ordered TaW4.5Mo0.5, (10-10)-oriented film, ~8 Å thick ({211} of the parent cubic lattice), outermost W replaced by Re
functional: HSE12s
computed band gap: 0.0 eV

rhombohedral AgRh2Sn4 (10-11) (R-3m, No. 166), slab thickness = 7.3 Å
functional: r2SCAN+D3(BJ)
computed band gap: 0.0 eV

monoclinic Ba2Cu2S5Th (0 1 0) (C2/m, No. 12), slab thickness = 6.1 Å
functional: HSE06
computed band gap: 1.4 eV
expt.: bulk Ba2Cu2S5Th (C2/m): band gap = 1.86 eV (single crystal, single-crystal optical measurement)

rhombohedral Cd4S4TeZn (11-20) (R3m, No. 160), slab thickness = 8.3 Å
functional: HISS+SOC
computed band gap: 2.5 eV

orthorhombic Ag6Au5Sn (Immm, No. 71)
functional: HSE12s
computed band gap: 0.0 eV

Cs5Na3Te8 (Cm)
functional: evGW0@PBEsol
remark: doubtful: the cells may differ in a second way, such as a distortion that only some of them made, so their differences needn't come from the stated change
computed band gap: 1.8 eV

PdRh, (11-20)-oriented film, thickness ≈ 10 Å, Li substituted for the outermost Pd
functional: r2SCAN
computed band gap: 0.0 eV

orthorhombic S3Se2Te2Zn7 (Imm2, No. 44)
functional: PBEsol0
computed band gap: 2.2 eV

tetragonal CoFe2Ni2Pt (1 1 0) (P4mm, No. 99), slab thickness = 5.5 Å
functional: HISS
computed band gap: 0.0 eV

tetragonal TaTi (P4/mmm, No. 123)
functional: PBEsol
computed band gap: 0.0 eV

SrMgZnAuGa2 (C2/m)
functional: r2SCAN
computed band gap: 0.0 eV

orthorhombic PtY2 (0 0 1) (Pnma, No. 62), slab thickness = 13.1 Å
functional: PBEsol
computed band gap: 0.0 eV

monoclinic In2MgSe2Te2 (C2, No. 5)
functional: r2SCAN
computed band gap: 1.6 eV

hexagonal Fe6Ge2Si (P-62m, No. 189)
functional: HSEsol
computed band gap: 0.0 eV

Y3Ir2NiAl3 (P-62m)
functional: HSEsol
computed band gap: 0.0 eV

tetragonal La2Mg2NSb2 (I4/mmm, No. 139)
functional: HSE06
computed band gap: 0.0 eV

monoclinic ordered AgTe1.5S0.5 (Cc, No. 9)
functional: PBEsol
computed band gap: 0.0 eV

tetragonal OPb (P4/nmm, No. 129)
functional: HSE06+D3
computed band gap: 2.2 eV
expt.: band gap = 1.9 eV (litharge (α, tetragonal))

tetragonal AgAuInPd (1 0 0) (I-4m2, No. 119), slab thickness = 10.4 Å
functional: PBEsol
computed band gap: 0.0 eV

tetragonal AlMoRh2 (1 1 0) (P4/mmm, No. 123), slab thickness = 6.0 Å
functional: PBEsol
computed band gap: 0.0 eV

Cd2Hg2Zn4SeS7 (Pm)
functional: ωB97X
computed band gap: 6.3 eV

Ni2P3V4, (010)-oriented film, ~10 Å thick ({10-10} of the parent hexagonal lattice), outermost V replaced by Ta
functional: HSEsol
computed band gap: 0.0 eV

monoclinic As2Ga2InSb (0 1 0) (Cm, No. 8), slab thickness = 4.2 Å
functional: WC
computed band gap: 1.4 eV

rhombohedral CuIn4Pt2 (10-11) (R-3m, No. 166), slab thickness = 11.0 Å
functional: r2SCAN
computed band gap: 0.0 eV

tetragonal Co2InTi2 (1 0 1) (P4/mbm, No. 127), slab thickness = 10.7 Å
functional: HSE06
computed band gap: 0.0 eV

rhombohedral FHoO (10-11) (R-3m, No. 166), slab thickness = 6.4 Å
functional: HSE06
remark: doubtful
computed band gap: 6.1 eV

Rb4Hg2O (C2/m)
functional: LDA
computed band gap: 0.0 eV

tetragonal CaSn2Zn2 (1 0 0) (I4/mmm, No. 139), slab thickness = 4.5 Å
functional: PBEsol
computed band gap: 0.0 eV

orthorhombic Ga2InP2Sb (0 1 0) (Imm2, No. 44), slab thickness = 4.1 Å
functional: mTASK
computed band gap: 1.2 eV

monoclinic NbO4Rh (0 1 0) (P2/c, No. 13), slab thickness = 11.4 Å
functional: r2SCAN+D3(BJ)
computed band gap: 1.0 eV

orthorhombic AlCr (1 1 0) (Imma, No. 74), slab thickness = 8.6 Å
functional: PBEsol+DMFT
computed band gap: 0.0 eV

monoclinic CuNiO2 (C2/m, No. 12)
functional: PBEsol
remark: doubtful: it relaxed to a cell whose proportions differ from the given one's by over 8%
computed band gap: 0.0 eV
expt.: CuNiO2 (phase not stated): band gap = 2.4 eV (sol-gel film on p-Si)